* cubic perovskite PbSnO3 in Pm-3m: PBE (remark: without LO-TO splitting) top optical phonon 636 cm-1
* SrCl2 in Pnnm: PBEsol static permittivity 7.4; vs measured: SrCl2 (Fm-3m): static permittivity 9.19 (298 K)
* TaNbC2 in P4/mmm: revPBE density of states within about 0.2 eV of the Fermi level 0.336 states/eV per atom, mean Fermi velocity 8.669 10⁵ m/s
* Hf6C5 in C2/m: PET-OMAD-S (machine-learned potential) (remark: without LO-TO splitting) top optical phonon 662 cm-1
* Sn2S3Se in Ima2, -1% biaxial strain in the (001) plane: HSE06@PBE computed band gap 1.45 eV
* Cr2BiBr2I in Pmm2: LDA (remark: doubtful: the k-mesh, or the interpolation on it, may be too coarse) net moment 1.10 μB/atom
* ScGaO3 in R32, on the lattice of InGaO3: r²SCAN computed band gap 4.05 eV
* Mg3HgSTe3 in Pmm2, +0.5% uniaxial strain along [100]: PET-MAD-S 1.6 (machine-learned potential) volume 31.4 Å³/atom
* α-lithium gallium oxide in R-3m, -1% uniaxial strain along [0001]: PW91 volume 9.2 Å³/atom; vs measured: unstrained LiGaO2 (Pna21): volume 10.75 Å³/atom (diffraction)
* AuCuSn8 in C222, +3% shear strain between [100] and [001]: SCAN (remark: doubtful) density of states within about 0.2 eV of the Fermi level 0.418 states/eV per atom
* BiNbN2Cl2 in Cmmm: RPBE volume 19.7 Å³/atom
* Ga5AlN6 in P3m1: PBEsol lattice constant a 3.171 Å, lattice constant c 15.47 Å, density 5.667 g/cm³, mean distance to the nearest neighbour 1.931 Å, shortest distance from Al to its first shell of neighbours 1.895 Å, longest distance from Al to its first shell of neighbours 1.918 Å